Computed values

Within r2SCAN meta-GGA, cubic perovskite BaMoO3 (+0.5% uniaxial strain along [001]) is found to have a density of 7.080 g/cm³, a mean distance to the nearest neighbour of 2.185 Å, a shortest distance from Ba to its first shell of neighbours of 2.851 Å, a longest distance from Ba to its first shell of neighbours of 2.860 Å and a mean transverse strain of -0.179 %. In the lab, unstrained BaMoO3 (perovskite type, Pm-3m) shows a density of 7.079 g/cm³ (X-ray cell volume).

Within r2SCAN meta-GGA, ordered Al0.25Ga0.75N (#121) is found to have a density of 5.449 g/cm³, a mean distance to the nearest neighbour of 1.911 Å, a lattice constant a of 4.466 Å, a lattice constant c of 8.928 Å and a mean distance from the Al site to its 4 nearest neighbours of 1.888 Å.

Within r2SCAN meta-GGA, Pt2PdSi (#69) is found to have a density of 15.01 g/cm³, a mean distance to the nearest neighbour of 2.489 Å, a lattice constant a of 7.669 Å, a lattice constant b of 7.674 Å, a lattice constant c of 7.889 Å and a mean distance from the Si site to its 12 nearest neighbours of 2.755 Å.

Within r2SCAN meta-GGA, LaHf2Ni (#123) is found to have a density of 10.77 g/cm³, a mean distance to the nearest neighbour of 2.878 Å, a lattice constant a of 3.272 Å, a lattice constant c of 7.986 Å and a mean distance from the Hf site to its 5 nearest neighbours of 2.790 Å.

Within r2SCAN meta-GGA, TaPtTl (#216) is found to have a density of 15.57 g/cm³, a mean distance to the nearest neighbour of 2.719 Å, a lattice constant a of 6.279 Å and a mean distance from the Tl site to its 4 nearest neighbours of 2.719 Å.

GeHfO3 (R3m) was studied in r2SCAN meta-GGA, where its density equals 7.138 g/cm³, its mean distance to the nearest neighbour equals 1.983 Å, its lattice constant a equals 5.762 Å, its lattice constant c equals 7.259 Å and its mean distance from the Ge site to its 3 nearest neighbours equals 1.977 Å.

Within r2SCAN meta-GGA, magnesium monosulfide (MgS) (#160) is found to have a density of 2.072 g/cm³, a mean distance to the nearest neighbour of 2.447 Å, a lattice constant a of 4.014 Å, a lattice constant c of 77.66 Å and a shortest distance from Mg to another atom of 2.445 Å. As measured, MgS (Fm-3m) has a density of 2.68 g/cm³ (pycnometry).

KLi2As (#166) was studied in r2SCAN meta-GGA, where its density equals 2.258 g/cm³, its mean distance to the nearest neighbour equals 2.716 Å, its lattice constant a equals 4.417 Å, its lattice constant c equals 16.70 Å and its mean distance from the K site to its 2 nearest neighbours equals 3.140 Å.

Within r²SCAN+D3(BJ), ZnBiI (#63) is found to have a density of 6.208 g/cm³, a mean distance to the nearest neighbour of 2.683 Å, a lattice constant a of 4.782 Å, a lattice constant b of 20.96 Å, a lattice constant c of 4.284 Å and a mean distance from the Bi site to its 4 nearest neighbours of 2.828 Å.

Within r2SCAN meta-GGA, Ba2Al2O5 (#12) is found to have a density of 5.341 g/cm³, a mean distance to the nearest neighbour of 1.999 Å, a lattice constant a of 10.39 Å, a lattice constant b of 3.838 Å, a lattice constant c of 6.505 Å and a β of the conventional cell of 101.7 °.

Within r2SCAN meta-GGA, SnPb3S3Se (#47) is found to have a density of 7.076 g/cm³, a mean distance to the nearest neighbour of 2.968 Å, a lattice constant a of 4.232 Å, a lattice constant b of 5.999 Å, a lattice constant c of 8.461 Å and a mean distance from Pb to its 6 nearest neighbours of 3.002 Å.

Within r2SCAN meta-GGA, La2YLuPSbBi2 (#6) is found to have a density of 7.418 g/cm³, a mean distance to the nearest neighbour of 3.078 Å, a lattice constant a of 7.731 Å, a lattice constant b of 4.416 Å, a lattice constant c of 7.754 Å and a β of the conventional cell of 109.8 °.

Within r2SCAN meta-GGA, FeAu3 (#139) is found to have a density of 16.29 g/cm³, a mean distance to the nearest neighbour of 2.830 Å, a lattice constant a of 4.002 Å, a lattice constant c of 8.233 Å and a mean distance from the Au site to its 12 nearest neighbours of 2.857 Å.

Within r2SCAN meta-GGA, L21 ScCu2In (-1% biaxial strain in the (001) plane) is found to have a density of 7.461 g/cm³, a mean distance to the nearest neighbour of 2.748 Å, a shortest distance from In to its first shell of neighbours of 2.748 Å, a longest distance from In to its first shell of neighbours of 2.748 Å and a strain normal to the (001) plane of 1.215 %.

Na3VS3Se (#160) was studied in HSE06 hybrid DFT, where its density equals 1.504 g/cm³, its mean distance to the nearest neighbour equals 2.401 Å, its lattice constant a equals 9.873 Å, its lattice constant c equals 11.57 Å and its mean distance from the Na site to its 4 nearest neighbours equals 2.818 Å.

NbAl3 (P63/mmc) was studied in r2SCAN meta-GGA, where its density equals 4.560 g/cm³, its mean distance to the nearest neighbour equals 2.762 Å, its lattice constant a equals 5.587 Å, its lattice constant c equals 4.685 Å and its mean distance from the Nb site to its 12 nearest neighbours equals 2.826 Å. Experiment gives NbAl3 (I4/mmm) a density of 4.5 g/cm³.

Within r2SCAN meta-GGA, NaMgAgF6 (#149) is found to have a density of 3.781 g/cm³, a mean distance to the nearest neighbour of 2.037 Å, a lattice constant a of 5.375 Å, a lattice constant c of 4.724 Å and a mean distance from the Ag site to its 6 nearest neighbours of 2.091 Å.

Within r2SCAN meta-GGA, AgCu2AsO4 (#121) is found to have a density of 6.196 g/cm³, a mean distance to the nearest neighbour of 1.899 Å, a lattice constant a of 5.181 Å, a lattice constant c of 7.465 Å and a mean distance from the O site to its 4 nearest neighbours of 2.087 Å.

Within DFT (PBEsol), RbC2O2 (C2/m) is found to have a density of 2.822 g/cm³, a mean distance to the nearest neighbour of 1.573 Å, a lattice constant a of 11.06 Å, a lattice constant b of 6.875 Å, a lattice constant c of 4.382 Å and a β of the conventional cell of 90.77 °. In the lab, it shows a = 10.791, b = 6.849, c = 4.452 Å (295 K, X-ray powder diffraction, on the paper's own axes).

CuIrSnS4 (#74) was studied in r2SCAN meta-GGA, where its density equals 6.345 g/cm³, its mean distance to the nearest neighbour equals 2.365 Å, its lattice constant a equals 7.199 Å, its lattice constant b equals 7.225 Å, its lattice constant c equals 10.12 Å and its mean distance from the Sn site to its 6 nearest neighbours equals 2.552 Å.

Within r2SCAN meta-GGA, Ga2AlBAs4 (#121) is found to have a density of 4.899 g/cm³, a mean distance to the nearest neighbour of 2.244 Å, a lattice constant a of 5.472 Å, a lattice constant c of 10.80 Å and a mean distance from the As site to its first shell of neighbours of 2.121 Å.

Within r2SCAN meta-GGA, W2CuPt (#47) is found to have a density of 17.86 g/cm³, a mean distance to the nearest neighbour of 2.608 Å, a lattice constant a of 2.675 Å, a lattice constant b of 4.075 Å, a lattice constant c of 5.343 Å and a mean distance from the Cu site to its 12 nearest neighbours of 2.724 Å.

β-W-type Nb3In (-1% biaxial strain in the (110) plane) was studied in r2SCAN meta-GGA, where its density equals 8.743 g/cm³, its mean distance to the nearest neighbour equals 2.716 Å, its shortest distance from Nb to its first shell of neighbours equals 2.628 Å, its longest distance from Nb to its first shell of neighbours equals 3.344 Å and its strain normal to the (110) plane equals 1.913 %.

Si4C3Ge (#215) (-0.5% biaxial strain in the (001) plane) was studied in r2SCAN meta-GGA, where its density equals 3.651 g/cm³, its mean distance to the nearest neighbour equals 1.990 Å, its shortest distance from C to its first shell of neighbours equals 1.960 Å, its longest distance from C to its first shell of neighbours equals 1.963 Å and its strain normal to the (001) plane equals 0.338 %.

Within r2SCAN meta-GGA, BaPbF4 (#123) is found to have a density of 6.287 g/cm³, a mean distance to the nearest neighbour of 2.599 Å, a lattice constant a of 4.283 Å, a lattice constant c of 6.055 Å and a mean distance from the Pb site to its 4 nearest neighbours of 2.588 Å.

RuCu (#51) was studied in r2SCAN meta-GGA, where its density equals 10.73 g/cm³, its mean distance to the nearest neighbour equals 2.456 Å, its lattice constant a equals 4.210 Å, its lattice constant b equals 2.633 Å, its lattice constant c equals 4.597 Å and its mean distance from the Ru site to its 12 nearest neighbours equals 2.628 Å.

Within r2SCAN meta-GGA, Sc6AsP2Se3 (#12) is found to have a density of 4.506 g/cm³, a mean distance to the nearest neighbour of 2.676 Å, a lattice constant a of 12.09 Å, a lattice constant b of 5.402 Å, a lattice constant c of 7.646 Å and a β of the conventional cell of 108.3 °.

L12 NbRh3 was studied in r2SCAN meta-GGA, where its density equals 11.54 g/cm³, its mean distance to the nearest neighbour equals 2.734 Å, its lattice constant a equals 3.866 Å and its mean distance from the Rh site to its 12 nearest neighbours equals 2.734 Å. Measurements on it find a = 3.865 Å (L1_2).

Within HSE06 hybrid DFT, Bi2MoO6 (#121) is found to have a density of 7.215 g/cm³, a mean distance to the nearest neighbour of 2.028 Å, a lattice constant a of 4.207 Å, a lattice constant c of 15.86 Å and a mean distance from the Bi site to its 6 nearest neighbours of 2.381 Å. In experiments on Bi2MoO6 (γ, koechlinite, Pca21), the density is 8.26 g/cm³ (pycnometry).

Within r2SCAN meta-GGA, WAg2Cu (#139) is found to have a density of 12.55 g/cm³, a mean distance to the nearest neighbour of 2.781 Å, a lattice constant a of 3.962 Å, a lattice constant c of 7.809 Å and a mean distance from the Ag site to its 12 nearest neighbours of 2.788 Å.

Within r2SCAN meta-GGA, Hf6NiSb2 (#189) is found to have a density of 12.36 g/cm³, a mean distance to the nearest neighbour of 2.792 Å, a lattice constant a of 7.668 Å, a lattice constant c of 3.621 Å and a mean distance from the Sb site to its 9 nearest neighbours of 2.969 Å. In the lab, it shows a = 7.656, c = 3.621 Å (single crystal, single-crystal X-ray diffraction).

RbHgInBr6 (#149) was studied in r2SCAN meta-GGA, where its density equals 4.342 g/cm³, its mean distance to the nearest neighbour equals 2.797 Å, its lattice constant a equals 7.128 Å, its lattice constant c equals 7.653 Å and its mean distance from the Rb site to its 6 nearest neighbours equals 3.449 Å.